When Nd2NiO4 in I4/mmm is calculated with HSE06 hybrid DFT (remark: not the ground state), the largest single-site spin moment (m_max) is 2.891 μ_B. Measurements on Nd2NiO4 (P42/ncm) find an ordered moment of 3.2 μB (for Nd, at 1.5 K, by neutron diffraction, on a polycrystal). When LiGaV2O7 in C2 is calculated with PBE+U, the largest single-site spin moment (m_max) is 0.000 μ_B. When zinc manganite in Imma ((001) in-plane biaxial strain of -0.5%) is calculated with DFT (PBE), the largest single-site spin moment (m_max) is 4.067 μ_B. We ran PBE+U on Li3Mn5Ag4O12 in C2/m and found that its largest single-site spin moment (m_max) is 3.860 μ_B. When TaVSe5 in I4mm (under 1 GPa) is calculated with vdW-DF-cx (remark: doubtful), the largest single-site spin moment (m_max) is 0.225 μ_B. We ran PBE+U on Ca4Ni6WO16 in Fmm2 and found that its largest single-site spin moment (m_max) is 2.070 μ_B. We ran PBE+U on Mn2TaNbO7 in Cmc2_1 and found that its largest single-site spin moment (m_max) is 4.650 μ_B. We ran DFT (PBEsol) on CaFe2TiO6 in R3 and found that its largest single-site spin moment (m_max) is 3.592 μ_B. When Co2WMoO8 in P2 is calculated with DFT (PBE), the largest single-site spin moment (m_max) is 2.551 μ_B. We ran r2SCAN meta-GGA on YCrO3 in R-3c and found that its largest single-site spin moment (m_max) is 2.758 μ_B. In the lab, YCrO3 (orthorhombic perovskite, Pnma) shows an ordered moment of 3 μB (for Cr, neutron diffraction). We ran PBE+U on YSc2CrO6 in Cmc2_1 and found that its largest single-site spin moment (m_max) is 2.910 μ_B. When Mo4CoNi in R-3m (under 3 GPa) is calculated with DFT (PBE) (remark: doubtful), the largest single-site spin moment (m_max) is 0.000 μ_B. When MgV2O5 in Cmcm is calculated with PBE+U, the largest single-site spin moment (m_max) is 1.060 μ_B. When sodium ferrite in C2/m ((001) in-plane biaxial strain of -1%) is calculated with PBE+U, the largest single-site spin moment (m_max) is 4.178 μ_B. As measured, unstrained NaFeO2 (β, Pna21) has an ordered moment of 4.2 μB (for Fe, 290 K). When VSnS4 in P3m1 (+0.5% biaxial strain in the (0001) plane) is calculated with PBE+D3(BJ), the largest single-site spin moment (m_max) is 1.117 μ_B, the strain energy is 0.400 meV per atom and the mean in-plane stress σ∥ (positive = tensile) is 0.715 GPa. When VMn2AlO6 in R3 is calculated with BLYP (remark: not the ground state), the largest single-site spin moment (m_max) is 4.066 μ_B.